Calculated properties

1. CoNiSi2V2 (P-4m2): MACE-MPA-0 (machine-learned potential) volume per atom 13.7 Å^3/atom
2. hcp Al (P6_3/mmc), under uniaxial strain of +0.8% in the [0001] direction: r2SCAN+D3(BJ) (remark: doubtful: the k-mesh, or the interpolation on it, may be too coarse) volume per atom 15.8 Å^3/atom; vs lab value: unstrained Al (Fm-3m): volume 16.60 Å³/atom (diffraction)
3. PS2Sc4Se (Imma), Imma site ordering, fraction of unlike pairs = 62%: PET-OMat-S (machine-learned potential) volume per atom 18.8 Å^3/atom
4. C6CrSi4Zr (Pmm2): DFT (r2SCAN) volume per atom 11.4 Å^3/atom
5. LaRhIn4Si2 (P4/mmm): DFT (r2SCAN) volume per atom 22.2 Å^3/atom
6. Ag3NbS3Se (R3m): hybrid DFT (HSE06) volume per atom 29.1 Å^3/atom
7. Co4NbTi (F-43m): DFT (PBEsol) volume per atom 11.9 Å^3/atom
8. CN4Nb5 (R-3m), at 10 gigapascals: DFT (PBEsol) volume per atom 10.3 Å^3/atom
9. HfTe5 (Cmcm), under uniaxial strain of -3% in the [100] direction: SCAN+rVV10 volume per atom 32.6 Å^3/atom; vs lab value: unstrained HfTe5 (Cmcm): volume 32.95 Å³/atom (diffraction)
10. BiNNiO (P4/nmm), at 6 gigapascals: DFT (PBEsol) volume per atom 12.5 Å^3/atom
11. BCFeHf (P4/nmm): DFT (PBEsol) (remark: not the ground state) volume per atom 10.3 Å^3/atom
12. PtRu3 (Imm2): DFT (PBEsol) volume per atom 13.7 Å^3/atom
13. Ag2S4ScTl (I-4): DFT (r2SCAN) volume per atom 24.9 Å^3/atom
14. Ga8RuU2 (P4/mmm), under uniaxial strain of +0.8% in the [001] direction: hybrid DFT (HSE06) (remark: not the ground state; doubtful) volume per atom 18.9 Å^3/atom; vs lab value: unstrained Ga8RuU2 (P4/mmm): volume 18.53 Å³/atom (diffraction)
15. RbRuS2 (C2/c), at 3 GPa: DFT (r2SCAN) volume per atom 23.7 Å^3/atom
16. Cd2GaLiSSe3 (Cm), Cm site ordering, fraction of unlike pairs = 50%: DFT (r2SCAN) volume per atom 25.0 Å^3/atom